TiWCS (P$\bar{6}$m2), O substitutional on S (O$_{S}$) (next to 6 W), sublattice concentration 1/8
functional: PBEsol
lattice constant a: 3.153 Å
lattice constant c: 11.23 Å
mean distance from the doped site to its 6 nearest neighbours: 2.543 Å
change in volume per atom: -1.832 %

MgSiSb$_2$ (010) (Pna2$_1$), d$_{slab}$ = 9.0 Å
functional: MACE-MPA-0+D3(BJ) (machine-learned potential)
surface energy: 0.58 J/m2

ordered Si$_{0.5}$Ge$_{0.25}$Sn$_{0.25}$ (11$\bar{2}$0) (P3m1), H-terminated 6.2 Å slab
functional: r2SCAN
surface energy relative to the bulk and H2 molecules: 0.201 J/m²

FeSi-type CoGe
functional: PBE
formation energy: -0.19 eV/atom

HfZrSn2O8 (I-4)
functional: PBE
density: 7.517 g/cm³
lattice constant a: 5.121 Å
lattice constant c: 10.70 Å
mean distance from Hf to its 4 nearest neighbours: 2.129 Å
mean distance from Sn to its 4 nearest neighbours: 2.007 Å

W$_2$Ti$_2$C$_3$Si (P$\bar{3}$m1), Nb substitutional on W (Nb$_{W}$) (3-fold site), dopant: Nb, 25%
functional: rev-vdW-DF2
density of states within about 0.4 eV of the Fermi level: 0.386 states/eV per atom

Li$_3$Pb (Fm$\bar{3}$m), Bi substitutional on Pb (Bi$_{Pb}$), sublattice concentration 1/8
functional: PET-OMAD-S (machine-learned potential)
substitution energy: -0.74 eV

In$_2$GaS$_3$, nanosheet
functional: PBE+D3
remark: doubtful
electron affinity: 4.37 eV

YVSi2 (Pmc21)
functional: PBE
volume: 17.4 Å³/atom

Sn2SiGe3 (P3m1), (11-20) surface, 4.2 Å film, hydrogen-capped
functional: PBEsol
ionization potential: 4.94 eV

cubic GaN, Ge substitutional on Ga (Ge$_{Ga}$), sublattice concentration 1/16
functional: optB88-vdW
remark: doubtful: it includes the strain energy of another functional's geometry
substitution energy: 2.23 eV

In$_2$AlAs$_2$Sb (100) (Imm2), d$_{slab}$ = 6.5 Å
functional: PBE
surface energy: 0.49 J/m2

Co$_2$B (I4/mcm)
functional: SevenNet-0 (machine-learned potential)
volume: 8.7 Å³/atom
measured: volume = 8.85 Å³/atom (diffraction)

Nb (110), d$_{slab}$ = 4.6 Å
functional: PBE
density of states within about 0.2 eV of the Fermi level: 1.363 states/eV per atom

Mg2Sn3O8 (C2/m), (100) surface, 9.9 Å film
functional: PBE+D3(BJ)
theoretical smallest direct gap: 2.680 eV

In2TeSe (R3m)
functional: PBE+D3(BJ)
lattice constant a: 4.189 Å
lattice constant c: 50.74 Å
density: 5.636 g/cm³
mean distance to the nearest neighbour: 2.755 Å
mean spacing of the layers: 8.456 Å

Li$_2$MgAg$_4$Zn (10$\bar{1}$0) (R$\bar{3}$m), d$_{slab}$ = 3.9 Å
functional: PBE
surface energy: 0.80 J/m2

AlBP2 (P3m1), neutral B-on-Al antisite (site 1 of 3), 48-atom cell
functional: r²SCAN+rVV10
theoretical widest gap near the Fermi level: 0.780 eV
theoretical gap between filled and empty levels: 0.780 eV

Li$_2$AgSn$_2$ (001) (I4$_1$/amd), d$_{slab}$ = 14.9 Å
functional: PBEsol
density of states within about 0.2 eV of the Fermi level: 0.426 states/eV per atom

ordered ZnS$_{0.8}$Se$_{0.2}$ (Imm2)
functional: Stillinger-Weber (force field)
elastic Debye temperature: 311.2 K

ScAl$_2$N$_3$ (P$\bar{3}$m1), S substitutional on N (S$_{N}$) (next to 1 Al and 4 Sc), sublattice concentration 1/18
functional: PBE
remark: doubtful: the moment doesn't fit the electron count, so bands are partly filled on this k-mesh
theoretical widest gap near the Fermi level: 1.627 eV
theoretical gap between filled and empty levels: 0.000 eV

CdZnS2 (R3m), (11-20) surface, 6.0 Å film
functional: PBE+D3(BJ)
electron affinity: 3.94 eV

NiAl, (110)-oriented film, thickness ≈ 8 Å, Pt substituted for the outermost Al
functional: PBEsol
work function: 5.24 eV

Pt, neutral vacancy (V$_{Pt}$), calculated in a cell of 27 atoms
functional: PBEsol
density of states within about 0.4 eV of the Fermi level: 1.514 states/eV per atom

HfTa$_2$C$_3$ (Immm)
functional: PBE
lattice constant a: 3.200 Å
lattice constant b: 4.530 Å
lattice constant c: 9.604 Å
density: 13.75 g/cm³
mean distance to the nearest neighbour: 2.253 Å
shortest distance between two atoms: 2.250 Å

TiNbB$_2$ (Amm2), neutral B self-interstitial (B$_{i}$), calculated in a cell of 28 atoms
functional: r2SCAN
largest shift of a host atom: 0.446 Å

MnPdTe$_2$ (11$\bar{2}$0) (P$\bar{3}$m1), d$_{slab}$ = 6.2 Å
functional: PW91
work function: 4.68 eV

antiperovskite Sr$_3$PbO
functional: LAK
formation energy: -1.61 eV/atom

Mg$_2$HgZnO$_4$ (Amm2), neutral Mg-site vacancy (V$_{Mg}$), calculated in a cell of 32 atoms
functional: r2SCAN
mean outward shift of the defect site's first shell of neighbours: 0.242 Å
largest shift of a host atom: 0.507 Å

ordered Cd$_{0.25}$Zn$_{0.75}$O (Pm)
functional: LDA
electron effective mass: 0.10 m_e

ordered Si$_{0.5}$Sn$_{0.5}$ (11$\bar{2}$0) (P3m1), H-terminated 4.2 Å slab
functional: HSE06@PBE
electron affinity: 2.72 eV

NaCl-type YBi (001), d$_{slab}$ = 19.0 Å
functional: RPBE
density of states within about 0.2 eV of the Fermi level: 0.122 states/eV per atom